r2SCAN run on Hf2VPd2Ni2As4 (Pm), In substituting for Pd (10-fold site), 1 in 6 finished: lattice parameter along the a axis = 6.440 Å, b-axis length = 3.853 Å, unit cell dimension c = 7.384 Å, doped-site bond distance d_avg, averaged over the 10 nearest neighbours = 2.933 Å, lattice volume change on a per-atom basis = 2.367 %
r2SCAN run on ordered In0.875Ga0.125As (I-4m2), Te_As defect (next to 4 In), 1 in every 16 substituted finished: lattice parameter along the a axis = 8.644 Å, unit cell dimension c = 12.19 Å, doped-site bond distance d_avg, averaged over the 4 nearest neighbours = 2.875 Å, lattice volume change on a per-atom basis = 2.542 %
r2SCAN run on MnPt5P (P4/mmm) finished: lattice parameter along the a axis = 3.909 Å, unit cell dimension c = 6.936 Å; vs expt.: a = 3.896, c = 6.931 Å (anti-CeCoIn5-type tetragonal, XRD)
r2SCAN run on HgRa2As2 (P4/mbm), Bi_As defect, 1 in every 12 substituted finished: lattice parameter along the a axis = 8.675 Å, unit cell dimension c = 4.686 Å, ⟨dNN⟩ at the dopant site = 2.731 Å, lattice volume change on a per-atom basis = 1.866 %
PBEsol run on SnIrU (P-62m), Fe_Ir defect (next to 6 Sn and 3 U), 16.7% Fe-doped finished: lattice parameter along the a axis = 7.226 Å, unit cell dimension c = 3.990 Å, doped-site bond distance d_avg, averaged over the 9 nearest neighbours = 2.752 Å, lattice volume change on a per-atom basis = -1.738 %
PBEsol run on AuWTa, (100) thin film, thickness t ≈ 8 Å finished: lattice parameter along the a axis = 3.290 Å, b-axis length = 9.210 Å, average nearest-neighbor distance = 2.707 Å, vertical distance between the top and bottom atoms = 6.925 Å
r2SCAN run on MgGeP2 (P-4m2) finished: lattice parameter along the a axis = 3.846 Å, unit cell dimension c = 5.920 Å
r2SCAN run on HfSc4N4 (I4/m) finished: lattice parameter along the a axis = 7.164 Å, unit cell dimension c = 4.512 Å, density ρ = 5.943 g/cm3, average nearest-neighbor distance = 2.164 Å, average distance d_avg from Sc to the 5 nearest atoms = 2.255 Å
r2SCAN run on ordered CdS0.25Se0.5Te0.25 (I-42m), I_Se defect, 1 in every 8 substituted finished: lattice parameter along the a axis = 6.241 Å, unit cell dimension c = 12.44 Å, doped-site bond distance d_avg, averaged over the 4 nearest neighbours = 3.044 Å, lattice volume change on a per-atom basis = 3.048 %
r2SCAN run on ordered Ti2CGe0.5Sn0.5 (P-6m2) finished: lattice parameter along the a axis = 3.127 Å, unit cell dimension c = 13.30 Å
r2SCAN run on AgRhCa2N (P4/mmm), Sr_Ca defect, 1 in every 12 substituted finished: lattice parameter along the a axis = 5.058 Å, unit cell dimension c = 3.793 Å, doped-site bond distance d_avg, averaged over the 2 nearest neighbours = 2.628 Å, lattice volume change on a per-atom basis = 1.356 %
r2SCAN run on Pb5ZnS5Te (P1) finished: lattice parameter along the a axis = 4.222 Å, b-axis length = 6.808 Å, unit cell dimension c = 12.30 Å
r2SCAN run on Sc4Sb2AsTe (P2/m), Co_As defect, 1 in every 4 substituted finished: lattice parameter along the a axis = 7.081 Å, b-axis length = 4.103 Å, unit cell dimension c = 7.059 Å, doped-site bond distance d_avg, averaged over the 6 nearest neighbours = 2.593 Å, lattice volume change on a per-atom basis = -0.082 %
r2SCAN run on RhRuSrSi2 (I-4m2) finished: lattice parameter along the a axis = 4.181 Å, unit cell dimension c = 10.39 Å, density ρ = 6.356 g/cm3, average nearest-neighbor distance = 2.558 Å, shortest interatomic distance = 2.370 Å
r2SCAN run on Ga7AlAs8 (Fmm2) finished: lattice parameter along the a axis = 8.024 Å, b-axis length = 16.03 Å, unit cell dimension c = 11.32 Å
r2SCAN+D3(BJ) run on SnHfS3Se (P3m1), P_S defect (site 4 of 6), 1 in every 18 substituted finished: lattice parameter along the a axis = 3.698 Å, unit cell dimension c = 23.93 Å, doped-site bond distance d_avg, averaged over the 3 nearest neighbours = 2.569 Å, lattice volume change on a per-atom basis = -0.028 %
r2SCAN run on monoclinic ZnAs2 finished: lattice parameter along the a axis = 9.273 Å, b-axis length = 7.690 Å, unit cell dimension c = 8.015 Å; vs expt.: a = 9.287, b = 7.691, c = 8.01 Å (X-ray diffraction, on the paper's own axes)
r2SCAN run on Sc2Al3N5 (Imm2) finished: lattice parameter along the a axis = 3.222 Å, b-axis length = 16.71 Å, unit cell dimension c = 4.414 Å
r2SCAN run on Zn3Hg2CdS6 (P3m1), Ga_Zn defect (site 2 of 3), 1 in every 9 substituted finished: lattice parameter along the a axis = 3.991 Å, unit cell dimension c = 19.95 Å, doped-site bond distance d_avg, averaged over the 4 nearest neighbours = 2.363 Å, lattice volume change on a per-atom basis = 1.447 %
r2SCAN run on W4Ti2CN5 (P3m1), Cl_C defect, 1 in every 4 substituted finished: lattice parameter along the a axis = 2.885 Å, unit cell dimension c = 17.05 Å, doped-site bond distance d_avg, averaged over the 6 nearest neighbours = 2.300 Å, lattice volume change on a per-atom basis = 1.462 %
r2SCAN run on Ti2SiGe (Pmmm) finished: lattice parameter along the a axis = 3.649 Å, b-axis length = 3.766 Å, unit cell dimension c = 4.448 Å
r2SCAN run on SrCaPtCuAl4 (Pm) finished: lattice parameter along the a axis = 4.180 Å, b-axis length = 7.231 Å, unit cell dimension c = 5.895 Å, density ρ = 4.926 g/cm3, average nearest-neighbor distance = 2.640 Å, average distance d_avg from Sr to the 15 nearest atoms = 3.417 Å
HSE06+D3 run on La2GeI2 (R-3m) finished: lattice parameter along the a axis = 4.477 Å, unit cell dimension c = 32.93 Å, density ρ = 5.265 g/cm3, average nearest-neighbor distance = 3.165 Å, average interlayer spacing = 10.98 Å; vs expt.: a = 4.465, c = 32.591 Å (diffraction)
r2SCAN run on SnSc3N2 (P63/mmc), P_N defect, 1 in every 12 substituted finished: lattice parameter along the a axis = 3.299 Å, unit cell dimension c = 19.66 Å, doped-site bond distance d_avg, averaged over the 6 nearest neighbours = 2.458 Å, lattice volume change on a per-atom basis = 3.054 %
r2SCAN run on Sn3ZnPt4Ca2 (P-4m2) finished: lattice parameter along the a axis = 4.419 Å, unit cell dimension c = 10.96 Å
PBEsol run on Fe2MnSi (Fm-3m), Lu_Mn defect, 1 in every 8 substituted finished: lattice parameter along the a axis = 5.569 Å, doped-site bond distance d_avg, averaged over the 8 nearest neighbours = 2.527 Å, lattice volume change on a per-atom basis = 2.691 %
r2SCAN run on ReFe18Ge17 (P-62m) finished: lattice parameter along the a axis = 8.607 Å, unit cell dimension c = 8.280 Å
r2SCAN run on Pt2ZrMg3 (Pmc21) finished: lattice parameter along the a axis = 4.192 Å, b-axis length = 8.164 Å, unit cell dimension c = 6.541 Å, density ρ = 8.223 g/cm3, average nearest-neighbor distance = 2.676 Å, shortest interatomic distance = 2.624 Å
r2SCAN run on AlFe3Sc2 (P63/mmc), Zr_Sc defect, 1 in every 12 substituted finished: lattice parameter along the a axis = 5.076 Å, unit cell dimension c = 8.231 Å, doped-site bond distance d_avg, averaged over the 16 nearest neighbours = 2.997 Å, lattice volume change on a per-atom basis = -0.011 %
r2SCAN run on In2Y6N (Fm-3m) finished: lattice parameter along the a axis = 9.715 Å, density ρ = 5.629 g/cm3, average nearest-neighbor distance = 2.605 Å, shortest interatomic distance = 2.368 Å
PBEsol run on Mn4RuCo3 (Pmmm), Ag substituting for Ru, 1 in 4 finished: lattice parameter along the a axis = 2.859 Å, b-axis length = 4.063 Å, unit cell dimension c = 8.085 Å, doped-site bond distance d_avg, averaged over the 14 nearest neighbours = 2.693 Å, lattice volume change on a per-atom basis = 1.447 %
PBEsol run on Ge5Si2C9 (Pm) finished: lattice parameter along the a axis = 6.003 Å, b-axis length = 2.773 Å, unit cell dimension c = 11.11 Å